orthorhombic Mn8 Sn5 [Pnma, No. 62] was studied in r2SCAN, quasi-harmonic to first order, where its direction-averaged linear expansion coefficient αL(300 K) computed with the r2SCAN functional equals 17.7 ppm/K, its mean linear CTE (300–1000 K, r2SCAN) equals 18.0 ppm/K, its average Grüneisen parameter at 300 K (r2SCAN) equals 1.53 and its thermal pressure coefficient αK_T at 300 K calculated with r²SCAN equals 3.33 MPa/K. Within r2SCAN, for the best-conducting or the mean polarisation, cubic Cd1 O1 Zr3 [Pm-3m, No. 221] (remark: above a zero of ε1 at 1.24 eV that is too damped to count) is found to have a lowest plasmon resonance energy (max-conductivity or avg. polarization) of 8.45 eV. Within time-dependent r2SCAN, LiLa2RuO6 [P21/c] is found to have a main peak position of the TDDFT energy-loss function of 30.8 eV. orthorhombic Ga1 Li1 S1 Te1 [Pna2_1, No. 33] was studied in r2SCAN+rVV10, where its D_calc equals 4.06 g cm⁻³, its signed distance to the hull of all other phases (positive above) equals 30 meV atom⁻¹ and its cohesive energy per atom equals 3.48 eV/atom. orthorhombic B4 Cr1 [Pnnm, No. 58] was studied in r²SCAN, where its r2SCAN electron-phonon resistivity at 300 K in the lowest-resistivity direction equals 10.74 μΩ cm. Within strained cells' stresses (r2SCAN+U), Ba4Au2O7 [P21/c] is found to have a longitudinal elastic constant supplied to AMSET of 135 GPa. Within r²SCAN, La6Ga11NbO28 [C2] is found to have a D_calc of 5.89 g cm⁻³, a signed distance to the hull of all other phases (positive above) of 6 meV atom⁻¹ and a cohesive energy per atom of 5.79 eV/atom. Experimentally, La3Nb0.5Ga5.5O14 (alloy, langasite type, P321) has a density of 5.95 g/cm³ (single crystal, 298 K). hexagonal Ga1 N1 V2 [P6_3/mmc, No. 194] was studied in r²SCAN, where its volume equals 11.7 Å^3/atom. Within GGA-PBEsol, the (111) surface of tetragonal PbTiO3 [P4mm, No. 99] is found to have a specific surface energy of 0.90 J m-2. cubic spinel ZnIn2S4 was studied in r²SCAN, where its volume equals 21.5 Å^3/atom. In the lab, it shows a volume of 21.21 Å³/atom (diffraction). monoclinic Ag2 Hg1 S3 Se1 Sn1 [Cm, No. 8] was studied in r2SCAN+rVV10, where its formation energy per atom equals -0.28 eV/atom. Within the Boltzmann equation for a metal (r2SCAN, scaled by Ziman's formula, with PBEsol's spin-orbit correction), orthorhombic C1 Hf3 N2 [Immm, No. 71] is found to have a Ziman resistivity ρe-ph at T = 77 K (r²SCAN plus SOC correction, if any) of 1.38 μΩ cm. The (041) surface of orthorhombic Cu5 Ga2 Pd1 [Pbam, No. 55] was studied in r²SCAN, where its specific surface energy equals 1.25 J m-2. hexagonal Ge1 N1 Ti2 [P6_3/mmc, No. 194] was studied in r²SCAN, where its r2SCAN pairing gap variation over the Fermi surface, with spin-orbit correction if any equals 81 %, its clean-limit λL (r2SCAN, SOC-corrected where applicable) equals 46 nm, its clean-limit coherence length (r2SCAN, with any SOC correction) equals 382 nm, its r2SCAN λ⟨ω²⟩ with spin-orbit correction where applied equals 629 meV² and its ω_log (r2SCAN, with any SOC correction) equals 27.6 meV. Within r2SCAN+rVV10, the (301) surface of sillenite Bi12AlO20 is found to have a VBM depth below vacuum of 5.30 eV. Within a thermal average over PBEsol's bands (fitted to HSE06's, with spin-orbit coupling), CdSiP2 [I-42d] is found to have a hole conductivity effective mass (HSE06 bands) of 0.463 m0. Ag2AlBSe4 [I-4] was studied in phonons at Γ and the response to a field (r2SCAN+rVV10), where its εs (AMSET input) equals 9.4 and its effective phonon energy for polar optical scattering equals 23 meV. wurtzite ZnO [P6_3mc, No. 186] was studied in HSE06, on the structure from B3LYP, of the electrons alone, at long wavelengths, where its HSE06 refractive index equals 1.941 and its HSE06 birefringence equals 0.015. When ZnO (P63mc) is measured, the refractive index is 2 (zincite) and the size of the birefringence is 0.016 (zincite, at 589 nm, natural crystal, 99.63% ZnO). Within Meep, on r2SCAN+D4, alpha-Ta2C [P-3m1, No. 164] is found to have an extinction ratio of the wire-grid polariser at a wavelength of 248 nm of 36.8 dB and a pass-axis transmittance of the wire grid at 248 nm of 43 %. Within r2SCAN+rVV10, for the best-conducting or the mean polarisation, rhombohedral Nb7 O21 Sr6 [R-3, No. 148] is found to have a lowest plasmon resonance energy (max-conductivity or avg. polarization) of 2.06 eV. Within r²SCAN, cubic Ac1 Ga1 O3 [Pm-3m, No. 221] (gap: HSE06, wavelength: 365, thickness: 500) is found to have a calculated Kane parameter Ep for the transition across the lowest direct bandgap of 8.10 eV. monoclinic Cd1 Li2 O4 Ti1 [P2/c, No. 13] was studied in HSEsol, where its volume equals 9.7 Å^3/atom. Sc3AsTe2 [C2/m] was studied in GGA-PBEsol, where its formation energy per atom equals -1.31 eV/atom. Within G0W0 with spin-orbit coupling, orthorhombic As1 Ge1 P1 Zn1 [I2_12_12_1, No. 24] is found to have a calculated bandgap energy of 1.68 eV. Within r²SCAN, monoclinic C5 Ti5 V1 [C2/m, No. 12] is found to have a D_calc of 4.92 g cm⁻³, a signed distance to the hull of all other phases (positive above) of 75 meV atom⁻¹, a cohesive energy per atom of 6.87 eV/atom and a Fermi-level density of states of 0.37 per eV per atom. The (10-10) surface of hexagonal Fe1 Te2 Zr6 [P-62m, No. 189] was studied in r²SCAN, where its specific surface energy equals 1.13 J m-2. Within perturbation theory (r2SCAN), tetragonal Ag1 In1 S4 Zn2 [I-4, No. 82] (temperature: 900, bands: hse06, carriers: holes, doping: 19) is found to have an electronic contribution to the dielectric constant as entered in AMSET of 6.0. Within r2SCAN+rVV10, cubic Cu1 Rh1 Zr2 [Fm-3m, No. 225] is found to have a volume of 17.4 Å^3/atom. LaY2Mg2 [I4/mmm] was studied in r²SCAN, where its D_calc equals 3.97 g cm⁻³, its signed distance to the hull of all other phases (positive above) equals 18 meV atom⁻¹, its cohesive energy per atom equals 3.20 eV/atom and its Fermi-level density of states equals 0.98 per eV per atom. Within r²SCAN, rhombohedral Ac6 O12 Os1 [R-3, No. 148] is found to have a formation energy per atom of -3.14 eV/atom. tetragonal O1 Sc2 Tl2 Y2 [I4/mmm, No. 139] was studied in r²SCAN, where its D_calc equals 7.38 g cm⁻³, its signed distance to the hull of all other phases (positive above) equals -51 meV atom⁻¹, its cohesive energy per atom equals 4.65 eV/atom and its Fermi-level density of states equals 0.15 per eV per atom. triclinic Er1 Na1 P2 S6 [P-1, No. 2] was studied in r²SCAN, where its bulk modulus K equals 30 GPa.